Simulation summary

Calculations on MnRu2Al [I4/mmm] (ε_biax = -1% in the (001) plane) with PBEsol yield an atomic volume of 12.7 Å^3/atom.
Calculations on CoNiSi4 [P4/nmm] with r2SCAN yield a density of states within about 0.4 eV of the Fermi energy of 0.188 states/eV per atom.
With PBEsol, we obtain for 4H-zinc monosulfide (initial structure: P63mc) an energy per atom referenced to form 1 in space group R3m of -0.34 meV atom⁻¹.
Calculations on Au2GaBC2 [P-6m2] with SevenNet-0 (machine-learned potential) yield an atomic volume of 12.5 Å^3/atom.
With SevenNet-0 (machine-learned potential), we obtain for HfPtS2Se2 [P2/m] (remark: doubtful: it includes the strain energy of another functional's geometry) a ΔH_f of -0.85 eV/atom.
Calculations on NaLiBi2O6 [R3] (at the lattice parameters of NaLiNb2O6) with mBJ yield a computed minimum vertical band gap of 1.801 eV.
With rev-vdW-DF2, we obtain for GeWS3Se [P3m1] a density of 6.074 g/cm³, a nearest-neighbor distance averaged over all atoms of 2.448 Å, a cell length a of 3.383 Å, a unit-cell parameter c of 11.91 Å and an average distance from the Ge site to its 6 nearest neighbors of 2.466 Å.
Calculations on HfZrTi2O8 [Pm] with SCAN (remark: doubtful) yield a harmonic average of the effective mass of holes over crystal directions of 1.847 m₀.
With PBE, we obtain for NaZn4Sb2 [R-3m] (remark: doubtful) a density of states within about 0.2 eV of the Fermi energy of 0.309 states/eV per atom.
Calculations on Sr3Hg [Fm-3m] with PW91 yield a computed band gap of 0.00 eV.
Calculations on PbZrO3 [P4mm] (-1.5% biaxial strain in the (001) plane) with PET-MAD-S 1.6 (machine-learned potential) yield a strain energy per atom of 4.683 meV atom⁻¹ and a ⟨σ_∥⟩ (tension positive) of -3.440 GPa.
Calculations on Cd3Zn3STe5 [Cm] with PBE (remark: doubtful: it includes the strain energy of another functional's geometry) yield a ΔH_f of -0.46 eV/atom.
With r2SCAN, we obtain for CdZn3O4 [Amm2] an electron band mass of 0.12 m₀.
Calculations on Ba2CoVO6 [Pmm2] with PBE yield a density of states within about 0.2 eV of the Fermi energy of 0.270 states/eV per atom, a spin polarization near the Fermi level of -55.94 % and a largest atomic spin magnetic moment of 2.314 Bohr magnetons.
Calculations on Al6P4SbAs [Cm] with PBEsol (remark: doubtful) yield a static k value of 11.4.
Calculations on CaFeO2 [P4/mmm] with MACE-MPA-0 (machine-learned potential) yield an atomic volume of 13.0 Å^3/atom. As measured, CaFeO2 (P4/mmm) has a volume of 12.69 Å³/atom (diffraction).